Computed values

We ran DFT-r2SCAN on w-boron nitride [P6_3mc] ((0001) in-plane biaxial strain of +1%) and found that its lowest optical phonon at the zone centre (negative if imaginary) is 485.8 cm⁻¹ and its mean electronic relative permittivity is 4.479. Experiment gives unstrained BN (phase not stated) an electronic permittivity of 4.5.

When GaAlN2 [P3m1] ((0001) in-plane biaxial strain of -2%) is calculated with DFT-PBEsol, the lowest optical phonon at the zone centre (negative if imaginary) is 176.1 cm⁻¹, the mean electronic relative permittivity is 5.061, the long-wavelength refractive index (mean over directions) is 2.250 and the birefringence (extraordinary less ordinary index) is 0.062. Measurements on Al0.5Ga0.5N (alloy, P63mc) find an electronic permittivity of 4.4 (film, in the basal plane, infrared ellipsometry).

We ran PET-OMat-S (machine-learned potential) on CeLaFe4 [F-43m] and found that its lowest optical phonon at the zone centre (negative if imaginary) is 102.1 cm⁻¹.

We ran PET-OMAD-S (machine-learned potential) on HfTiWN3 [P3m1] and found that its lowest optical phonon at the zone centre (negative if imaginary) is 102.4 cm⁻¹.

When PdNiSi2 [Pmn21] is calculated with DFT-PBE, the lowest optical phonon at the zone centre (negative if imaginary) is 102.6 cm⁻¹.

When Ti2SiGe [C2/m] (+2.4% equibiaxial strain in (001), other strain components zero) is calculated with DFT-PBE, the lowest optical phonon at the zone centre (negative if imaginary) is 65.98 cm⁻¹.

We ran DFT-PBEsol on BaSrBiCl [P4/mmm] and found that its lowest optical phonon at the zone centre (negative if imaginary) is 11.52 cm⁻¹.

When InTlNSb [P3m1] is calculated with PET-OMat-S (machine-learned potential), the lowest optical phonon at the zone centre (negative if imaginary) is 23.89 cm⁻¹.